Calculated properties

| Formula | Space group | Case | measured | Method | Remark | Volume [Å³/atom] |
|---|---|---|---|---|---|---|
| CaSnTi2O6 | Amm2 | - | - | DFT (PBE) | - | 13.3 |
| orthorhombic AlTaO$_{4}$ | #65 | P = 3 GPa | AlTaO4 (C2/m) at ambient pressure: volume 11.73 Å³/atom (diffraction) | PET-OMAD-S (machine-learned potential) | - | 10.2 |
| tetragonal Ga$_{3}$As$_{2}$Sb | #119 | - | - | RPBE | - | 26.7 |
| orthorhombic ZrTa$_{2}$WN$_{4}$ | #65 | P = 3 GPa | - | MACE-MPA-0 (machine-learned potential) | doubtful: it relaxed to a cell whose proportions differ from the given one's by over 8% | 10.9 |
| monoclinic Au$_{2}$P$_{3}$ | #12 | P = 6 GPa | Au2P3 (C2/m) at ambient pressure: volume 18.77 Å³/atom (diffraction) | DFT (PBE) | - | 18.3 |
| hexagonal Mg$_{2}$Ni | - | - | volume 17.17 Å³/atom (diffraction) | EAM (force field) | doubtful: it relaxed to a cell whose proportions differ from the given one's by over 8% | 19.2 |
| tetragonal Co$_{2}$FeCd | #123 | - | - | MACE-MPA-0 (machine-learned potential) | - | 13.5 |
| monoclinic Al$_{4}$S$_{3}$Se$_{3}$ | #10 | - | - | MACE-MPA-0+D3(BJ) (machine-learned potential) | - | 19.7 |
| zinc blende SiC | - | +3% isotropic strain within the (111) plane | unstrained SiC (F-43m): volume 10.35 Å³/atom (diffraction) | PET-OMAD-S (machine-learned potential) | - | 10.9 |
| tetragonal Fe$_{5}$Pt$_{2}$Ni$_{3}$ | #123 | -1% isotropic strain within the (001) plane | - | DFT (PBEsol) | - | 11.8 |
| monoclinic BaSrTi$_{2}$O$_{6}$ | #8 | - | - | rigid-ion Morse (force field) | doubtful | 12.4 |
| hexagonal TaMoS$_{2}$Se$_{2}$ | #187 | - | - | PBE+D3(BJ) | - | 19.2 |
| trigonal GeSi$_{3}$O$_{8}$ | #143 | -2% isotropic strain within the (11$\bar{2}$0) plane | - | PET-OMat-S+D3(BJ) (machine-learned potential) | - | 15.5 |
| hexagonal Na$_{3}$Sb | - | uniaxial strain ∥ [1$\bar{1}$00]: +1% | unstrained Na3Sb (P63/mmc): volume 29.48 Å³/atom (diffraction) | PET-OMat-S (machine-learned potential) | - | 30.1 |
| trigonal Pt$_{2}$Al$_{3}$ | #164 | - | - | PET-OMat-S (machine-learned potential) | - | 16.3 |
| trigonal FeCo$_{5}$Pd$_{2}$ | #156 | - | - | EAM (force field) | - | 12.3 |
| CrTe | Fm-3m | - | CrTe (P63/mmc): volume 21.31 Å³/atom (diffraction) | PET-OMat-S (machine-learned potential) | - | 23.5 |
| monoclinic La$_{2}$ScInO$_{6}$ | #14 | - | - | DFT (PBEsol) | - | 13.5 |
| orthorhombic In$_{4}$SbBi$_{3}$ | #51 | Pmma ordering, 25% unlike pairs | - | DFT (PBE) | - | 30.7 |
| tetragonal Ba$_{2}$ZrTiO$_{6}$ | #99 | -1% isotropic strain within the (110) plane | - | PET-OMAD-S (machine-learned potential) | - | 13.5 |
| tetragonal TlPO$_{3}$ | #114 | uniaxial strain ∥ [001]: +1% | - | SevenNet-l3i5 (machine-learned potential) | - | 17.5 |
| tetragonal TaNiAl$_{2}$ | #139 | - | - | DFT (PBEsol) | - | 14.3 |
| hexagonal NdNiPdAl$_{3}$ | #194 | -0.5% isotropic strain within the (0001) plane | - | SevenNet-0 (machine-learned potential) | - | 17.4 |
| L10 PtZn | - | -2.4% isotropic strain within the (001) plane | unstrained PtZn (P4/mmm): volume 14.40 Å³/atom (diffraction) | DFT (PBE) | - | 14.4 |
| cubic WO$_{3}$ | #221 | uniaxial strain ∥ [001]: -0.8% | unstrained WO3 (P21/c): volume 13.22 Å³/atom (diffraction) | DFT (PBEsol) | - | 13.7 |
| orthorhombic AuGaSTe | #69 | - | - | optB88-vdW | - | 23.7 |
| monoclinic LaYCo$_{4}$P$_{4}$ | #12 | +1% isotropic strain within the (001) plane | - | DFT (PBE) | - | 14.9 |
| Li3Sb | P4/mmm | - | Li3Sb (Fm-3m): volume 17.64 Å³/atom (diffraction) | DFT (PBEsol) | - | 17.9 |
| hexagonal InAs | #194 | - | InAs (F-43m): volume 27.79 Å³/atom (diffraction) | DFT (PBE) | - | 24.3 |
| orthorhombic BaSrZr$_{2}$O$_{6}$ | #38 | uniaxial strain ∥ [001]: -1.2% | - | r2SCAN meta-GGA | doubtful | 14.5 |
| cubic LuTe | #216 | - | LuTe (Fm-3m): volume 26.48 Å³/atom (diffraction) | DFT (PBEsol) | - | 36.3 |
| Y2InGaSe6 | P-6m2 | at 6 GPa | - | DFT (PBEsol) | - | 24.8 |